DFT results

When a (0001) slab of yttria (Y₂O₃) in R-3c (5.1 Å thick film) is calculated with GGA-PBE, the VBM depth below vacuum is 3.34 eV.
We ran HSE06@PBE on a (100)-oriented Ga₃PAsSb surface in Imm2 (8.2 Å thick film) and found that its VBM depth below vacuum is 4.99 eV.
When a (11-20)-oriented Zn₃S₂Se surface in P3m1 (3.9 Å thick film) is calculated with GGA-PBEsol, the VBM depth below vacuum is 5.98 eV.
We ran GGA-PBEsol on the (001) surface of galena (PbS) in Fm-3m (8.8 Å film) and found that its VBM depth below vacuum is 4.43 eV. As measured, PbS (Fm-3m) has an ionisation energy of 5 eV (photoemission threshold).
We ran LDA on the (100) surface of Sc3GaN4 in I4/mmm (9.0 Å film) and found that its VBM depth below vacuum is 4.27 eV.
We ran GGA-PBE on a (10-10)-oriented ordered Mg₀.₅Zn₀.₅O surface in R-3m (3.5 Å thick film) and found that its VBM depth below vacuum is 5.54 eV.
We ran GGA-PBEsol on a (001) slab of baddeleyite (zirconium dioxide) (10.6 Å thick film) and found that its VBM depth below vacuum is 7.17 eV.
When an atomically thin sheet of indium(I) chloride (InCl) is calculated with rSCAN, the VBM depth below vacuum is 5.56 eV.
When an atomically thin sheet of ordered Hf₀.₅Zr₀.₅S₂ in P2/m (1L nanosheet) is calculated with optB88-vdW, the VBM depth below vacuum is 6.81 eV.
When a (0001)-oriented beta-germanium nitride surface in P6₃/m (7.7 Å thick film) is calculated with revPBE+D3(BJ), the VBM depth below vacuum is 5.67 eV.
We ran HSE06@PBE on a (11-20)-oriented ordered Hg₀.₅Zn₀.₅S surface in R3m (7.9 Å thick film) and found that its VBM depth below vacuum is 6.55 eV.
When a (010)-oriented CuAuCs₂O₂ surface in C2/m (5.8 Å thick film) is calculated with GGA-PBEsol, the VBM depth below vacuum is 2.09 eV.
When the (010) surface of beta-PtI2 in P21/c (12.8 Å film) is calculated with GGA-PBEsol, the VBM depth below vacuum is 5.53 eV.
We ran AM05 on a (111)-oriented cuprite copper(I) oxide surface (7.3 Å thick film) and found that its VBM depth below vacuum is 4.91 eV. In the lab, the (111) surface of Cu2O (Pn-3m) shows an ionisation energy of 5.78 eV ((111) face, 90 K, 6 eV laser photoemission).
When a sheet of InGaSe2 in C2/m (1 layer) is calculated with PBE+D3(BJ), the VBM depth below vacuum is 5.38 eV.
When the (100) surface of In2GaAs2Sb in Imm2 (6.5 Å film) is calculated with GGA-PBEsol, the VBM depth below vacuum is 4.89 eV.